Relaxed structures from a DFT study of Co on Ga's site in GaN (P63mc)

They can include metastable forms, forms that only their symmetry keeps from distorting, and reference structures, such as a clean host or a free molecule. Many lattices were held, and may come from another functional.

A supercell with the defect (1 Co, 35 Ga and 36 N atoms, charge +2), relaxed in r2SCAN:
72
Lattice="9.567 0 0 4.7835 8.2853 0 0 0 10.3854" pbc="T T T"
Ga 3.207 1.875 0.021
Ga 6.359 1.876 0.021
Ga 4.783 4.603 0.01
Ga 7.934 4.603 0.022
Ga 11.199 4.602 0.021
Ga 6.357 7.333 0.021
Ga 12.774 7.333 0.022
Ga 9.566 7.365 0.017
N 9.566 1.842 1.808
N 3.193 1.846 1.955
N 6.372 1.847 1.955
N 4.783 4.603 1.96
N 7.965 4.606 1.955
N 11.168 4.606 1.955
N 6.376 7.358 1.955
N 9.566 7.365 1.964
N 12.757 7.359 1.956
Ga 1.627 0.902 2.578
Ga 4.783 0.915 2.611
Ga 7.938 0.902 2.578
Ga 3.194 3.686 2.615
Ga 6.372 3.686 2.615
Ga 9.566 3.723 2.577
Ga 4.783 6.438 2.615
Ga 7.977 6.448 2.611
Ga 11.155 6.447 2.611
N 1.588 0.924 4.522
N 7.978 0.924 4.522
N 9.566 3.676 4.522
N 4.783 0.922 4.561
N 3.187 3.682 4.563
N 6.378 3.682 4.563
N 4.783 6.445 4.562
N 7.971 6.444 4.561
N 11.162 6.444 4.561
Ga 3.188 1.843 5.188
Ga 6.378 1.843 5.189
Ga 9.566 1.842 5.159
Ga 4.783 4.603 5.197
Ga 7.971 4.602 5.188
Ga 11.162 4.602 5.189
Ga 6.376 7.365 5.189
Ga 9.566 7.365 5.197
Ga 12.757 7.365 5.188
N 9.566 1.842 7.115
N 3.181 1.838 7.16
N 6.385 1.837 7.161
N 4.783 4.603 7.151
N 7.979 4.599 7.16
N 11.153 4.599 7.161
N 6.377 7.374 7.161
N 9.566 7.365 7.153
N 12.756 7.373 7.16
Ga 1.578 0.931 7.748
Ga 7.988 0.93 7.748
Ga 9.566 3.664 7.748
Ga 4.783 0.915 7.779
Ga 3.192 3.685 7.781
Ga 6.374 3.685 7.781
Ga 4.783 6.44 7.781
Ga 7.977 6.448 7.779
Ga 11.156 6.447 7.779
N 4.783 0.919 9.745
N 3.191 3.684 9.74
N 6.375 3.685 9.74
N 4.782 6.441 9.74
N 7.973 6.446 9.745
N 11.159 6.446 9.745
N 1.491 0.981 9.784
N 8.075 0.98 9.784
N 9.566 3.564 9.784
Co 9.566 1.842 10.374

A supercell with the defect (1 Co, 95 Ga and 96 N atoms, charge +2), relaxed in r2SCAN:
192
Lattice="12.756 0 0 6.378 11.047 0 0 0 15.5782" pbc="T T T"
Ga 6.378 1.848 0.002
Ga 3.207 1.875 0.021
Ga 9.548 1.874 0.021
Ga 4.797 4.611 0.004
Ga 7.963 4.611 0.003
Ga 11.128 4.603 0.019
Ga 14.388 4.601 0.02
Ga 6.38 7.353 0.003
Ga 9.565 7.363 0.001
Ga 12.756 7.367 0.007
Ga 15.95 7.361 0.002
Ga 7.956 10.097 0.02
Ga 11.163 10.125 0.007
Ga 14.348 10.125 0.007
Ga 17.557 10.095 0.021
N 12.756 1.839 1.813
N 3.192 1.845 1.956
N 6.377 1.842 1.952
N 9.563 1.845 1.955
N 4.784 4.603 1.955
N 7.972 4.603 1.954
N 11.157 4.602 1.954
N 14.355 4.602 1.955
N 6.378 7.364 1.955
N 9.567 7.364 1.952
N 12.756 7.364 1.956
N 15.946 7.363 1.952
N 7.971 10.122 1.955
N 11.161 10.126 1.957
N 14.35 10.125 1.957
N 17.541 10.121 1.955
Ga 1.626 0.901 2.585
Ga 4.794 0.914 2.605
Ga 7.962 0.914 2.605
Ga 11.129 0.901 2.585
Ga 3.199 3.687 2.612
Ga 6.378 3.683 2.604
Ga 9.557 3.688 2.611
Ga 12.756 3.717 2.584
Ga 4.785 6.443 2.604
Ga 7.972 6.443 2.604
Ga 11.161 6.454 2.604
Ga 14.35 6.454 2.605
Ga 6.378 9.194 2.611
Ga 9.577 9.199 2.604
Ga 12.756 9.205 2.605
Ga 15.935 9.198 2.605
N 1.585 0.927 4.525
N 11.172 0.927 4.525
N 12.757 3.671 4.525
N 4.783 0.921 4.553
N 7.975 0.921 4.552
N 3.191 3.683 4.554
N 6.379 3.682 4.554
N 9.567 3.683 4.554
N 4.785 6.445 4.554
N 7.974 6.445 4.554
N 11.163 6.443 4.552
N 14.351 6.444 4.552
N 6.379 9.205 4.554
N 9.568 9.207 4.552
N 12.757 9.206 4.555
N 15.947 9.207 4.553
Ga 3.192 1.844 5.192
Ga 6.379 1.843 5.2
Ga 9.566 1.844 5.192
Ga 12.757 1.842 5.198
Ga 4.788 4.605 5.201
Ga 7.971 4.605 5.2
Ga 11.16 4.604 5.192
Ga 14.355 4.604 5.192
Ga 6.379 7.362 5.201
Ga 9.567 7.364 5.199
Ga 12.757 7.366 5.2
Ga 15.947 7.364 5.2
Ga 7.973 10.124 5.192
Ga 11.163 10.126 5.2
Ga 14.351 10.126 5.2
Ga 17.541 10.123 5.192
N 3.186 1.839 7.144
N 9.568 1.84 7.144
N 12.755 1.841 7.146
N 11.163 4.601 7.144
N 14.348 4.601 7.144
N 7.972 10.128 7.144
N 17.539 10.128 7.144
N 6.377 1.84 7.153
N 4.782 4.602 7.153
N 7.973 4.602 7.154
N 6.378 7.365 7.154
N 9.567 7.365 7.153
N 12.755 7.363 7.153
N 15.944 7.364 7.152
N 11.16 10.126 7.153
N 14.35 10.126 7.153
Ga 1.597 0.919 7.785
Ga 4.783 0.92 7.789
Ga 7.972 0.92 7.789
Ga 11.158 0.918 7.785
Ga 3.187 3.681 7.787
Ga 6.377 3.682 7.791
Ga 9.568 3.681 7.787
Ga 12.755 3.685 7.785
Ga 4.782 6.444 7.791
Ga 7.973 6.444 7.791
Ga 11.161 6.444 7.79
Ga 14.35 6.444 7.789
Ga 6.378 9.207 7.788
Ga 9.567 9.206 7.79
Ga 12.755 9.205 7.79
Ga 15.944 9.205 7.79
N 1.597 0.92 9.745
N 4.782 0.923 9.75
N 7.974 0.923 9.75
N 11.159 0.92 9.744
N 6.379 3.683 9.749
N 12.756 3.686 9.745
N 4.783 6.446 9.748
N 7.974 6.446 9.749
N 12.756 9.207 9.748
N 3.187 3.682 9.75
N 9.57 3.682 9.751
N 11.161 6.443 9.75
N 14.351 6.443 9.75
N 6.379 9.209 9.751
N 9.565 9.207 9.751
N 15.947 9.207 9.75
Ga 12.756 1.842 10.348
Ga 3.19 1.842 10.379
Ga 6.378 1.843 10.382
Ga 9.566 1.842 10.379
Ga 4.786 4.605 10.379
Ga 7.971 4.605 10.38
Ga 11.162 4.605 10.38
Ga 14.351 4.605 10.379
Ga 6.379 7.364 10.38
Ga 9.567 7.365 10.383
Ga 12.756 7.367 10.381
Ga 15.946 7.365 10.382
Ga 7.974 10.127 10.38
Ga 11.163 10.127 10.381
Ga 14.35 10.127 10.381
Ga 17.539 10.126 10.379
N 6.376 1.839 12.346
N 12.753 1.84 12.315
N 4.782 4.603 12.341
N 7.972 4.602 12.341
N 6.377 7.365 12.341
N 9.567 7.365 12.347
N 12.755 7.364 12.343
N 15.942 7.365 12.346
N 11.16 10.126 12.343
N 14.349 10.126 12.343
N 3.18 1.84 12.356
N 9.572 1.839 12.356
N 11.166 4.597 12.357
N 14.344 4.597 12.356
N 7.969 10.135 12.358
N 17.54 10.133 12.356
Ga 1.578 0.93 12.939
Ga 11.173 0.928 12.938
Ga 12.756 3.664 12.938
Ga 4.783 0.916 12.973
Ga 7.969 0.916 12.973
Ga 3.195 3.687 12.974
Ga 6.377 3.683 12.975
Ga 9.559 3.686 12.974
Ga 4.783 6.444 12.975
Ga 7.971 6.444 12.976
Ga 11.163 6.447 12.975
Ga 14.346 6.447 12.973
Ga 6.377 9.198 12.975
Ga 9.57 9.206 12.976
Ga 12.754 9.205 12.975
Ga 15.939 9.206 12.973
N 4.764 0.921 14.937
N 7.991 0.92 14.937
N 3.194 3.685 14.935
N 6.38 3.681 14.935
N 9.565 3.684 14.935
N 4.783 6.447 14.935
N 7.975 6.446 14.935
N 11.173 6.427 14.937
N 14.341 6.427 14.937
N 6.378 9.205 14.936
N 9.558 9.224 14.938
N 12.756 9.206 14.937
N 15.954 9.222 14.937
N 1.49 0.988 14.978
N 11.262 0.98 14.978
N 12.761 3.558 14.975
Co 12.752 1.839 15.567

A supercell with the defect (1 Co, 35 Ga and 36 N atoms, charge +2), relaxed in HSE06 with r2SCAN's correction to the forces for the k-mesh:
72
Lattice="9.5511 0 0 4.7755 8.2715 0 0 0 10.3603" pbc="T T T"
Ga 3.208 1.878 0.023
Ga 6.348 1.879 0.023
Ga 4.778 4.597 0.009
Ga 7.917 4.598 0.024
Ga 11.189 4.597 0.024
Ga 6.347 7.317 0.022
Ga 12.759 7.316 0.023
Ga 9.554 7.355 0.018
N 9.547 1.838 1.789
N 6.362 7.343 1.95
N 3.186 1.841 1.951
N 6.359 1.841 1.951
N 4.773 4.593 1.956
N 7.949 4.596 1.951
N 11.148 4.595 1.951
N 12.734 7.343 1.951
N 9.548 7.35 1.96
Ga 1.628 0.895 2.568
Ga 4.773 0.911 2.605
Ga 7.917 0.895 2.568
Ga 3.188 3.678 2.61
Ga 6.358 3.678 2.61
Ga 9.548 3.721 2.569
Ga 4.773 6.424 2.61
Ga 7.962 6.435 2.605
Ga 11.135 6.434 2.605
N 1.589 0.925 4.509
N 7.968 0.925 4.509
N 9.554 3.672 4.509
N 4.778 0.923 4.551
N 3.185 3.678 4.553
N 6.371 3.678 4.553
N 4.778 6.437 4.553
N 7.961 6.435 4.551
N 11.147 6.435 4.551
Ga 9.553 1.841 5.141
Ga 3.186 1.842 5.175
Ga 6.371 1.842 5.175
Ga 4.778 4.598 5.185
Ga 7.961 4.597 5.175
Ga 11.146 4.596 5.175
Ga 6.368 7.355 5.175
Ga 9.554 7.355 5.184
Ga 12.739 7.355 5.175
N 3.173 1.831 7.145
N 6.374 1.831 7.146
N 9.549 1.836 7.095
N 4.773 4.593 7.135
N 7.965 4.588 7.145
N 11.132 4.588 7.146
N 6.365 7.359 7.146
N 9.549 7.35 7.137
N 12.733 7.359 7.145
Ga 1.572 0.927 7.721
Ga 7.975 0.927 7.721
Ga 9.548 3.653 7.722
Ga 4.773 0.911 7.759
Ga 3.185 3.676 7.76
Ga 6.362 3.676 7.76
Ga 4.774 6.427 7.76
Ga 7.962 6.434 7.759
Ga 11.136 6.434 7.76
N 4.779 0.92 9.723
N 3.19 3.68 9.717
N 6.367 3.681 9.717
N 4.778 6.431 9.717
N 7.963 6.436 9.724
N 11.144 6.436 9.723
N 1.479 0.987 9.765
N 8.08 0.988 9.767
N 9.553 3.543 9.769
Co 9.555 1.84 10.349

A supercell with the defect (1 Co, 35 Ga and 36 N atoms, charge +2), relaxed in PBEsol with r2SCAN's correction to the forces for the k-mesh:
72
Lattice="9.5416 0 0 4.7708 8.2633 0 0 0 10.3637" pbc="T T T"
Ga 3.201 1.871 0.021
Ga 6.347 1.872 0.021
Ga 4.774 4.594 0.011
Ga 7.918 4.593 0.021
Ga 11.171 4.591 0.02
Ga 6.344 7.317 0.021
Ga 9.544 7.348 0.017
Ga 12.744 7.317 0.022
N 9.538 1.832 1.802
N 11.136 4.59 1.95
N 3.183 1.838 1.951
N 6.353 1.839 1.95
N 4.768 4.588 1.956
N 7.942 4.59 1.95
N 6.356 7.335 1.95
N 9.539 7.342 1.959
N 12.72 7.335 1.951
Ga 1.62 0.897 2.572
Ga 4.769 0.909 2.606
Ga 7.917 0.897 2.572
Ga 3.183 3.673 2.609
Ga 6.353 3.673 2.609
Ga 9.539 3.707 2.572
Ga 4.768 6.419 2.609
Ga 7.954 6.428 2.605
Ga 11.123 6.427 2.606
N 1.588 0.924 4.513
N 7.96 0.924 4.513
N 9.545 3.668 4.513
N 4.774 0.922 4.551
N 3.183 3.675 4.553
N 6.365 3.674 4.553
N 4.774 6.431 4.553
N 7.954 6.429 4.551
N 11.136 6.429 4.551
Ga 3.182 1.84 5.178
Ga 6.366 1.84 5.178
Ga 9.544 1.839 5.151
Ga 4.774 4.593 5.186
Ga 7.954 4.592 5.178
Ga 11.135 4.591 5.178
Ga 6.362 7.349 5.178
Ga 9.544 7.348 5.186
Ga 12.726 7.348 5.178
N 3.17 1.83 7.145
N 6.366 1.829 7.146
N 9.538 1.834 7.101
N 4.768 4.588 7.135
N 7.955 4.584 7.145
N 11.121 4.584 7.146
N 9.539 7.342 7.137
N 6.358 7.351 7.146
N 12.72 7.351 7.145
Ga 1.571 0.926 7.736
Ga 7.965 0.925 7.737
Ga 9.538 3.651 7.736
Ga 4.768 0.91 7.763
Ga 3.181 3.673 7.764
Ga 6.354 3.672 7.765
Ga 4.768 6.421 7.765
Ga 7.954 6.428 7.763
Ga 11.124 6.428 7.763
N 4.774 0.918 9.723
N 3.187 3.677 9.718
N 6.362 3.677 9.718
N 4.774 6.427 9.719
N 7.957 6.432 9.723
N 11.133 6.431 9.723
N 1.489 0.982 9.765
N 8.059 0.981 9.765
N 9.544 3.554 9.764
Co 9.544 1.839 10.352
